First-principles data

crystal & symmetry & system & method & remark & result & experiment \\
\hline
ZrCoGe & P4/nmm, no. 129 & (001) surface plane, film thickness 6.4 Å & LDA & doubtful: it includes the strain energy of another functional's geometry & specific surface energy 1.74 J/m2 & - \\
MnNi2Zn & Fm-3m & Au substituting for Ni, 1 in 16 & PBEsol+DMFT & - & largest local d moment surviving at long times in the paramagnet 3.463 μ_B; instantaneous d-shell moment (maximum over sites) 3.616 μ_B & - \\
Ga$_{4}$NPAs$_{2}$ & I-42m, no. 121 & (100) surface plane, film thickness 13.3 Å & r²SCAN & - & valence band maximum below the vacuum level 4.75 eV & - \\
Ni2CuAl4 & Amm2 & (010) surface, 6.9 Å film & r²SCAN & - & mean nearest-neighbor separation 2.451 Å; separation of the film's two opposite outermost atomic planes 5.550 Å; minimum atomic pair distance r$_{min}$ 2.353 Å & - \\
YCu$_{4}$ & I4/mmm, no. 139 & - & r²SCAN & - & ΔH$_{f}$ -0.12 eV per atom & - \\
SnGeSe4 & - & Bi substituting for Sn in a sheet, 1 in 4 & r²SCAN & - & cell length a 6.459 Å; b lattice parameter 7.524 Å; thickness excluding van der Waals radii 3.171 Å; mean distance between the dopant and its 6 nearest neighbours 2.828 Å; relative variation of the area per atom 1.167 % & - \\
HfTi$_{2}$VO$_{8}$ & - & slab cut parallel to the (001) plane, slab thickness of about 10 Å, indexed in the ordered cell, O atoms nearest the surface replaced with Se & GGA-PBEsol & - & DOS within ~0.2 eV of E$_{F}$ 0.468 states/eV per atom; spin polarization ratio near the Fermi energy 85.90 %; maximum atom-resolved spin moment 1.278 μ_B & - \\
Fr₂RuF₆ & P3̄m1 & neutral V_{Fr}, 27-atom simulation cell & r²SCAN & - & DOS within ~0.4 eV of E$_{F}$ 0.213 states/eV per atom; spin polarization ratio near the Fermi energy -100 %; M$_{tot}$ per cell 7 μ_B; maximum atom-resolved spin moment 1.496 μ_B & - \\
CaIr$_{2}$Sn$_{2}$ & P4/nmm, no. 129 & neutral Ir vacancy (4-fold site), 30-site supercell, all Δμ = 0 relative to the elemental phases & LDA & doubtful: it includes the strain energy of another functional's geometry & formation energy E$_{f}$ 0.46 eV & - \\
Pt$_{2}$Cu$_{3}$ & P4$_{2}$/m, no. 84 & - & vdW-DF-C09 & - & DOS within ~0.2 eV of E$_{F}$ 0.559 states/eV per atom & - \\
SrMgInAl$_{2}$ & Imm2, no. 44 & neutral interstitial O, supercell of 25 atoms & r²SCAN & - & largest host-atom relaxation distance 0.238 Å & - \\
Zr$_{4}$NbC$_{5}$ & R-3m, no. 166 & - & rev-vdW-DF2 & - & DOS within ~0.4 eV of E$_{F}$ 0.235 states/eV per atom & - \\
NbSnS$_{3}$Se & P3m1, no. 156 & As substitutional on S (site 6 of 6), 1 in every 18 substituted & SevenNet-0 (machine-learned potential) & doubtful: it includes the strain energy of another functional's geometry & ΔE$_{sub}$ 1.05 eV & - \\
Cs$_{2}$WClBr$_{5}$ & I4mm, no. 107 & - & SCAN+rVV10 & - & DOS within ~0.4 eV of E$_{F}$ 0.853 states/eV per atom & - \\
YAuGe & Cmc2$_{1}$, no. 36 & - & PET-OMAD-S (machine-learned potential) & - & modulus of rigidity (Hill average) 47.91 GPa; E$_{VRH}$ 123.8 GPa; Hill-averaged Poisson ratio 0.292; longitudinal wave velocity of the polycrystalline aggregate 4.081 km/s; transverse wave speed c$_{T}$ in a polycrystalline solid 2.211 km/s; θ$_{D}$^el 269.5 K & YAuGe (P63mc): Debye temperature = 289 K (calorimetric, T^3 term of the low-temperature specific heat) \\
Ca$_{2}$FeSbO$_{6}$ & P2$_{1}$/c, no. 14 & - & DSH & not the ground state & calculated max. energy gap near E$_{F}$ 5.351 eV; calculated HOMO-LUMO energy gap ΔE$_{HL}$ 5.351 eV; maximum atom-resolved spin moment 4.396 μ_B & - \\
IrSbP & P2$_{1}$/c, no. 14 & (010) surface plane, film thickness 12.3 Å & LDA & - & calculated energy gap 0.19 eV & - \\
KNaTa$_{2}$O$_{6}$ & Fm-3m, no. 225 & - & TPSSh & - & calculated max. energy gap near E$_{F}$ 3.098 eV; calculated HOMO-LUMO energy gap ΔE$_{HL}$ 3.098 eV & - \\
In$_{2}$Ga$_{3}$AsSb$_{4}$ & Imm2, no. 44 & (100) surface plane, film thickness 8.7 Å & HSE03 & - & conduction band minimum below the vacuum level 3.78 eV & - \\
EuAgSeF & P4/nmm, no. 129 & (100) surface plane, film thickness 10.2 Å & HISS & - & valence band maximum below the vacuum level 4.12 eV & - \\
BaSr$_{2}$Mg$_{2}$In$_{2}$ & R-3m, no. 166 & (11-20) surface plane, film thickness 13.0 Å & r²SCAN & - & mean nearest-neighbor separation 3.151 Å; separation of the film's two opposite outermost atomic planes 10.94 Å; minimum atomic pair distance r$_{min}$ 2.912 Å & - \\
LiBaBi & P63/mmc & - & GGA-PBEsol & - & minimum optical phonon frequency ω$_{min}$ at the Γ point (imaginary modes negative) 52.75 cm⁻¹ & - \\
AgGaOS & P2$_{1}$/c, no. 14 & (001) surface plane, film thickness 8.7 Å & r²SCAN & - & valence band maximum below the vacuum level 6.38 eV & - \\
WSiC$_{2}$ & R3m, no. 160 & - & SCAN & doubtful: it includes the strain energy of another functional's geometry & ΔH$_{f}$ 0.24 eV per atom & - \\